DFT results

crystal & space group & method & remark & result & measured \\
\hline
AlMn$_2$O$_8$Sc$_3$ & P4$_3$32 & r2SCAN+U & - & site magnetic moment (max.) 4.10 μ_B; μ_0M_s 0.00 T; E(lowest non-FM order) − E(FM) -9 meV per magnetic atom & - \\
NaGd2Os5Si5 & P4/nmm & r2SCAN meta-GGA & the magnetic order is undecided & site magnetic moment (max.) 7.09 μ_B; μ_0M_s 0.74 T; absolute spin polarisation at the Fermi level 4 %; E(lowest non-FM order) − E(FM) 0.0 meV per magnetic atom & - \\
Co$_3$Ga$_5$Ni$_4$ & Pmm2 & r2SCAN meta-GGA & the magnetic order is undecided & site magnetic moment (max.) 2.16 μ_B; μ_0M_s 0.43 T; absolute spin polarisation at the Fermi level 25 %; E(lowest non-FM order) − E(FM) 0.0 meV per magnetic atom & - \\
Sr2La2Cu3O10 & I4/mmm & r2SCAN meta-GGA & - & site magnetic moment (max.) 0.54 μ_B; μ_0M_s 0.00 T; absolute spin polarisation at the Fermi level 0.00 %; E(lowest non-FM order) − E(FM) -10 meV per magnetic atom & - \\
Al$_2$FeOs$_2$Ti & P$\bar{3}$m1 & r2SCAN meta-GGA & - & site magnetic moment (max.) 2.22 μ_B; μ_0M_s 0.00 T; absolute spin polarisation at the Fermi level 0.00 %; E(lowest non-FM order) − E(FM) -5 meV per magnetic atom & - \\
AlLaMnO$_6$Sr & F$\bar{4}$3m & DFT (PBEsol) & - & site magnetic moment (max.) 2.28 μ_B; μ_0M_s 0.00 T; E(lowest non-FM order) − E(FM) -32 meV per magnetic atom & - \\
BiCuO$_3$ & R3c & r2SCAN meta-GGA & - & site magnetic moment (max.) 0.75 μ_B; μ_0M_s 0.00 T; E(lowest non-FM order) − E(FM) -116 meV per magnetic atom & - \\
NiV2F12 & P21 & r2SCAN+U+rVV10 & the magnetic order is undecided & site magnetic moment (max.) 1.75 μ_B; μ_0M_s 0.13 T; E(lowest non-FM order) − E(FM) 0.0 meV per magnetic atom & - \\
Li$_3$Mn$_5$Pt$_4$Sn$_4$ & P$\bar{4}$3m & r2SCAN meta-GGA & - & site magnetic moment (max.) 4.12 μ_B; μ_0M_s 0.59 T; absolute spin polarisation at the Fermi level 18 %; E(lowest non-FM order) − E(FM) -21 meV per magnetic atom & - \\
CuMnS$_2$ & I$\bar{4}$2d & r2SCAN meta-GGA & - & site magnetic moment (max.) 3.89 μ_B; μ_0M_s 0.62 T; absolute spin polarisation at the Fermi level 100 %; E(lowest non-FM order) − E(FM) 74 meV per magnetic atom & - \\
Cr$_2$O$_3$ & R$\bar{3}$c & r2SCAN+U & - & site magnetic moment (max.) 2.40 μ_B; μ_0M_s 0.00 T; E(lowest non-FM order) − E(FM) -46 meV per magnetic atom & ordered moment 2.8 μB (for Cr, 4.2 K) \\
C14 ScFe2 & P63/mmc & r2SCAN meta-GGA & - & site magnetic moment (max.) 2.49 μ_B; μ_0M_s 0.91 T; absolute spin polarisation at the Fermi level 50 %; E(lowest non-FM order) − E(FM) 102 meV per magnetic atom & net moment 0.773 μB/atom (at 4 K, from magnetisation isotherms, on a powder) \\